Calculated properties

SiO2 (Ibam) by DFT (r2SCAN) => mean atomic volume 13 Å³/atom [measured: SiO2 (P3121): volume = 12.58 Å³/atom (diffraction)]